Computed values

Na3TaNb2O9 (space group No. 8) was studied in DFT (PBE) (remark: doubtful: it includes the strain energy of another functional's geometry), where its E_form equals -2.54 eV/atom.

PdCd3 (space group Pm-3m) was studied in DFT (PBEsol), where its E_form equals -0.23 eV/atom.

Within DFT (PBE), Ga2PN (space group P-4m2) is found to have a C44 of 81.60 GPa.

Within optB88-vdW, KLiTa2O6 (space group No. 146) (remark: doubtful: the result may have an error that comes from the set-up or the analysis) is found to have a me* of 0.71 m0.

MnTe (space group P63/mmc) was studied in DFT-LDA (remark: doubtful), where its density of states N(E) averaged over approximately EF ± 0.2 eV equals 0.254 states/eV per atom.

Ge2SiC (space group R3m) (at 12 GPa) was studied in GFN1-xTB (tight binding), where its mean atomic volume equals 15.1 A^3/atom.

HfSiC2 (space group No. 186) (pressure: 2.5 GPa) was studied in DFT (PBEsol) (remark: without LO-TO splitting), where its maximum zone-center phonon frequency (no LO-TO splitting) equals 850 cm-1.

Within PBE+D3(BJ), InNbS2Se2 (space group No. 6) (uniaxial strain ε = -0.75% along [001]) is found to have a largest Se–ligand distance in the first coordination shell of 2.737 Å and an average Poisson strain of 0.103 %.

Within DFT (PBEsol), SrPbHf2O6 (space group No. 132) is found to have an E_form of -3.08 eV/atom.

Within DFT (PBEsol), spinel HgCr2S4 (uniaxial strain ε = +1% along [001]) is found to have a D_calc of 5.458 g cm⁻³, an average nearest-neighbour interatomic distance of 2.400 Å, a shortest Hg–X distance (X in the first shell) of 2.500 Å, a largest Hg–ligand distance in the first coordination shell of 2.500 Å and an average Poisson strain of -0.388 %. Experimentally, unstrained HgCr2S4 (spinel, Fd-3m) has a density of 5.32 g/cm³.

Within DFT (PBEsol), ordered Hf0.5Zr0.5S2 (space group No. 164) (uniaxial strain ε = -4.5% along [1-100]) is found to have a me* of 0.41 m0.

Within DFT (PBE), H2PbFe2As2O10 (space group C2/m) (-3% biaxial strain in the (100) plane) is found to have a spin polarization P close to the Fermi level of -20.61 %, a largest local magnetic moment (spin contribution) of 3.747 μ_B and a half-trace of the in-plane stress tensor (compression negative) of -5.094 GPa.

Within DFT (PBE), InGaO3 (space group R32) (+2.4% biaxial strain in the (0001) plane) is found to have a half-trace of the in-plane stress tensor (compression negative) of 7.907 GPa.

Ga4TeSe3 (space group P3m1) (+0.75% shear strain between [1-100] and [0001]) was studied in DFT-LDA, where its calculated bandgap equals 0.25 eV.

Within PBE+D4, α-quartz SiO2 is found to have a calculated lowest direct band-gap energy E_dir of 5.854 eV. Experiment gives SiO2 (P42/mnm) an optical gap of 8.75 eV (single crystal, 290 K, optical absorption threshold).

A sheet of TiZrPTe2 (+4.8% uniaxial strain in its plane, at right angles to a shortest lattice vector) was studied in DFT (PBEsol), where its average nearest-neighbour interatomic distance equals 2.641 Å, its thickness d from the bottommost to the topmost atom equals 6.370 Å, its shortest Ti–X distance (X in the first shell) equals 2.482 Å, its largest Ti–ligand distance in the first coordination shell equals 2.822 Å and its transverse in-plane strain ε_trans equals -1.271 %.